Simulation summary

r2SCAN+rVV10 run on orthorhombic ZrCrSb (space group #62), uniaxial strain ∥ [010]: +0.8% finished: volume per atom = 19.8 A^3/atom
PBEsol run on tetragonal FeRh₇ (space group #139) finished: volume per atom = 13.3 A^3/atom
PBEsol run on hexagonal Ni₃Co (space group #194), (0001) in-plane biaxial strain of -2.4% finished: volume per atom = 10.1 A^3/atom
PBEsol run on rhombohedral lead metastannate (PbSnO₃) (space group #148), uniaxial strain ∥ [11̄00]: +4.5% finished: volume per atom = 16.2 A^3/atom [observed: unstrained PbSnO3 (Fd-3m): volume = 15.39 Å³/atom (diffraction)]
r2SCAN run on hexagonal W₃GaC₂ (space group #194) finished: volume per atom = 12.4 A^3/atom
PBEsol run on pyrite-type GeN₂ (space group #205), (001) in-plane biaxial strain of -0.5% finished: volume per atom = 8.5 A^3/atom
TPSS run on tetragonal V₄WIr₅ (space group #123) finished: volume per atom = 13.9 A^3/atom
rev-vdW-DF2 run on monoclinic CuP₂MoSe₆ (space group #5) finished: volume per atom = 22.6 A^3/atom